Computed values

Task: estimate the PBEsol result for Sr2TiNbO6 (I4/m, #87).
Answer: mean atomic volume 12.4 Å³ per atom

Task: estimate the MACE-MPA-0 (machine-learned potential) result for beta-Cu2P2O7 (C2/m).
Answer: mean atomic volume 11.8 Å³ per atom
Experimentally, it has a volume of 10.91 Å³/atom (diffraction).

Q: What does PBEsol give for Ge2Sb2Se2Te3 (Cm)?
A: The mean atomic volume is 28.2 Å³ per atom.

Q: What does MACE-MPA-0 (machine-learned potential) give for zinc aluminate spinel?
A: The mean atomic volume is 9.8 Å³ per atom.
As measured, it has a volume of 9.46 Å³/atom (diffraction).

Task: estimate the rev-vdW-DF2 result for molybdic anhydride-II (P21/m, #11).
Answer: mean atomic volume 12.8 Å³ per atom
In experiments on MoO3 (Pnma), the volume is 12.69 Å³/atom (diffraction).

Task: estimate the MACE-MPA-0 (machine-learned potential) result for InGaZnO4 (R3m).
Answer: mean atomic volume 12.2 Å³ per atom

Task: estimate the PET-OMat-S (machine-learned potential) result for Sr2SbVO6 (Amm2).
Answer: mean atomic volume 16.2 Å³ per atom

Task: estimate the Stillinger-Weber (force field) result for CdHgTe2 (P-4m2).
Answer: mean atomic volume 33.8 Å³ per atom

Task: estimate the MACE-MPA-0 (machine-learned potential) result for beta-gallium sesquioxide (C2/m, #12).
Answer: mean atomic volume 10.9 Å³ per atom
Experimentally, Ga2O3 (C2/m) has a volume of 10.44 Å³/atom (273 K, diffraction).

Task: estimate the SevenNet-l3i5+D3(BJ) (machine-learned potential) result for H2CuSO5 (P-1).
Answer: mean atomic volume 9.8 Å³ per atom
As measured, it has a volume of 9.69 Å³/atom (100 K, diffraction).

Q: What does PBE+D4 give for Sb2Se2Te (R-3m)?
A: The mean atomic volume is 27.8 Å³ per atom.
When Sb2Se2Te (R3m) is measured, the volume is 28.79 Å³/atom (diffraction).

Task: estimate the MEAM (force field) result for CuNi3 (Pm-3m, #221).
Answer: mean atomic volume 11.1 Å³ per atom

Task: estimate the MACE-MPA-0 (machine-learned potential) result for SnGe2O6 (C2).
Answer: mean atomic volume 15.7 Å³ per atom

Task: estimate the LDA result for In2ScGaAl4N8 (Cm).
Answer: mean atomic volume 12.0 Å³ per atom

Task: estimate the r²SCAN result for ReFe3 (P63/mmc).
Answer: mean atomic volume 11.0 Å³ per atom

Q: What does PET-OMat-S (machine-learned potential) give for AlB2N3 (P3m1, #156)?
A: The mean atomic volume is 7.5 Å³ per atom.

Task: estimate the PBE result for FePbGeTaO6 (F-43m, #216).
Answer: mean atomic volume 12.2 Å³ per atom

Task: estimate the r²SCAN result for MgZn3O4 (Pm-3m, #221).
Answer: mean atomic volume 9.6 Å³ per atom

Q: What does MACE-MPA-0 (machine-learned potential) give for zirconium disulphide (P21/c, #14)?
A: The mean atomic volume is 20.5 Å³ per atom.

Task: estimate the PBEsol result for NaGaTe2 (I4/mcm, #140).
Answer: mean atomic volume 27.6 Å³ per atom

Task: estimate the PET-OMAD-S (machine-learned potential) result for Si2GeC (P-4m2, #115).
Answer: mean atomic volume 15.0 Å³ per atom

Task: estimate the PBEsol result for Al3GaF12 (Im-3m, #229).
Answer: mean atomic volume 12.4 Å³ per atom

Q: What does SevenNet-l3i5 (machine-learned potential) give for Lu3GaO6 (R-3, #148)?
A: The mean atomic volume is 12.9 Å³ per atom.

Q: What does PBE give for GaB5Sb3As3 (Cm)?
A: The mean atomic volume is 17.6 Å³ per atom.